Calculated properties

Crystal & Space group & System & Theory & Remark & Result & experiment \\
\hline
InGaMgO$_{4}$ & Imma, No. 74 & - & TASK & - & hole mass (harmonic mean over directions) 1.422 m_e & - \\
Zr$_{2}$GaN & R$\bar{3}$m, No. 166 & - & LDA & - & energy of formation -1.37 eV per atom & - \\
Sn$_{3}$HgS$_{4}$ & Cmmm, No. 65 & - & r²SCAN & - & elastic Debye temperature 209.6 K & - \\
Ba$_{2}$BO$_{3}$Br & P321, No. 150 & - & r²SCAN & - & density 3.915 g/cm³; mean distance to the nearest neighbour 2.019 Å; lattice constant a 5.263 Å; lattice constant c 7.308 Å; mean distance from Ba to its 3 nearest neighbours 2.485 Å & - \\
CsCl-type VRu & - & - & LDA & - & volume 12.8 Å³ per atom & volume = 13.37 Å³/atom (diffraction) \\
SrAuSi & P6$_{3}$/mmc, No. 194 & - & WC & - & energy of formation -0.68 eV per atom & - \\
Rb$_{2}$LiLuF$_{6}$ & Fm$\bar{3}$m, No. 225 & with the lattice vectors of Rb$_{2}$LiScF$_{6}$ & HSE06 & - & calculated band gap 9.35 eV & - \\
ordered Sn$_{0.25}$Ge$_{0.75}$Se$_{0.5}$Te$_{0.5}$ & Cm, No. 8 & - & HISS & doubtful: it relaxed to a cell whose proportions differ from the given one's by over 8% & volume 27.0 Å³ per atom & - \\
Y$_{10}$PN & P2/m, No. 10 & +3% biaxial strain parallel to (001) & AM05 & - & density of states within about 0.4 eV of the Fermi level 1.392 states/eV per atom & - \\
NiAuSn$_{4}$ & P4/mmm, No. 123 & - & HSE06 & - & density of states within about 0.2 eV of the Fermi level 0.351 states/eV per atom & - \\
TiRhAl$_{5}$ & P4/mmm, No. 123 & - & GGA-PBEsol & - & volume 15.9 Å³ per atom & - \\
NiGaSb & R$\bar{3}$m, No. 166 & - & HSE06 & doubtful: it includes the strain energy of another functional's geometry & energy of formation -0.25 eV per atom & - \\
YVS$_{4}$ & I4$_{1}$/amd, No. 141 & - & PET-OMAD-S (machine-learned potential) & - & shear modulus (Hill average) 17.53 GPa; Young's modulus (Hill average) 47.74 GPa; elastic constant C11 100.7 GPa; elastic constant C12 21.82 GPa; elastic constant C13 39.76 GPa; elastic constant C33 119.6 GPa & - \\
Ba2CdWO6 & I4/m & - & r²SCAN & - & density 7.534 g/cm³; mean distance to the nearest neighbour 2.138 Å; lattice constant a 5.905 Å; lattice constant c 8.431 Å; mean distance from the Cd site to its 6 nearest neighbours 2.280 Å & - \\
MgNi$_{2}$Al & Fm$\bar{3}$m, No. 225 & - & LDA & - & bulk modulus 146 GPa & - \\
LiVF$_{6}$ & C2/m, No. 12 & - & DD-PBE0+SOC & - & calculated smallest direct gap 7.486 eV & - \\
pyrochlore scandium disilicate & Fd$\bar{3}$m, No. 227 & under 4 GPa pressure & r²SCAN & - & lowest optical phonon at the zone centre (negative if imaginary) 42.97 cm⁻¹ & - \\
Mg2SnGeAs4 & I-4 & - & GGA-PBEsol & - & bulk modulus 54 GPa & - \\
FrK3Cl4 & Cmmm & - & HSE06 & - & calculated smallest direct gap 5.919 eV & - \\
ordered NaBa$_{0.25}$Sr$_{0.75}$As & P$\bar{4}$3m, No. 215 & - & GGA-PBEsol & - & mean electron mass 0.18 electron masses & - \\
NbPt$_{3}$ & I4/mmm, No. 139 & - & r²SCAN & - & volume 15.6 Å³ per atom & NbPt3 (P21/m): volume = 15.35 Å³/atom (diffraction) \\
ZrIrSb & F-43m & - & DD-RSH-CAM & - & calculated band gap 1.89 eV & optical gap = 1.9 eV (diffuse reflectance) \\
AgSrCO3F & P-6m2 & - & r²SCAN & - & density 4.311 g/cm³; mean distance to the nearest neighbour 1.800 Å; lattice constant a 5.168 Å; lattice constant c 4.571 Å; mean distance from the Ag site to its 9 nearest neighbours 2.888 Å & - \\
MgPt$_{2}$In & I4/mmm, No. 139 & +3% biaxial strain parallel to (001) & HSE06 & - & lowest optical phonon at the zone centre (negative if imaginary) 64.99 cm⁻¹ & - \\